Calculated properties

| compound | symmetry | case | functional | remark | volume [Å³/atom] | experimental value |
|---|---|---|---|---|---|---|
| K2NaH2F | Cmcm, No. 63 | - | r2SCAN meta-GGA | - | 18.4 | - |
| AlCu | P6/mmm | -2.4% uniaxial strain along [1-100] | DFT-LDA | - | 14.3 | unstrained AlCu (C2/m): volume 14.03 Å³/atom (diffraction) |
| bct elemental silicon | I4/mmm, No. 139 | +0.75% axial strain in the [001] direction | DFT (PBEsol) | - | 21.2 | unstrained Si (Fd-3m): volume 20.02 Å³/atom (300 K, diffraction) |
| Mn2FeSi | Pmmm, No. 47 | - | DFT (PBEsol) | doubtful | 10.6 | - |
| germanium(IV) selenide (GeSe2) | I-42d, No. 122 | biaxially strained by +3% in the (110) plane | DFT (PBEsol) | - | 27.6 | - |
| WNi | Pmma | - | HSE06 hybrid DFT | - | 13.0 | - |
| In4Al2PSb5 | P3m1, No. 156 | biaxially strained by -3% in the (0001) plane | HSE06 hybrid DFT | - | 30.0 | - |
| palladium monogermanide (PdGe) | P213, No. 198 | - | rMS-RPBEl | - | 15.6 | PdGe (Pnma): volume 15.75 Å³/atom (diffraction) |
| V2TiSiC4 | P3m1, No. 156 | - | MS-PBEl | - | 11.7 | - |
| GeSi2 | P3m1, No. 156 | -1.2% axial strain in the [0001] direction | GFN1-xTB (tight binding) | - | 22.6 | - |
| BiPTe | C2/m | at 1 GPa | rev-vdW-DF2 | doubtful | 27.9 | - |
| ordered K0.25Rb0.75SrBi | I4mm, No. 107 | - | r2SCAN meta-GGA | - | 47.6 | - |
| Cd2Hg3Te5 | R3m | -1% biaxial strain in the (0001) plane | r2SCAN meta-GGA | - | 35.0 | - |
| FeGe2 | I4/mcm | at 3 GPa | MACE-MPA-0 (machine-learned potential) | - | 14.2 | - |
| ordered PbS0.25Se0.5Te0.25 | R3m, No. 160 | biaxially strained by -1.5% in the (11-20) plane | r²SCANh | - | 29.3 | - |
| Sn2AsS | R-3m, No. 166 | -1.2% axial strain in the [11-20] direction | DFT (PBEsol) | - | 23.2 | - |